First-principles data

We ran HSE06 hybrid DFT on AuGaSe2 (Cc) and found that its calculated band gap E_g is 1.83 eV.
We ran r2SCAN meta-GGA on CoBa2H6 (Fm-3m, no. 225) and found that its calculated band gap E_g is 0.00 eV.
When Cd4BeTe5 (I-4) is calculated with HSE06 hybrid DFT, the calculated band gap E_g is 1.98 eV.
We ran HSE06 hybrid DFT on MgZn3S4 (P-43m) and found that its calculated band gap E_g is 3.57 eV. Measurements on Zn0.75Mg0.25S (alloy, P63mc) find a band gap of 3.95 eV (film, 300 K, optical transmission).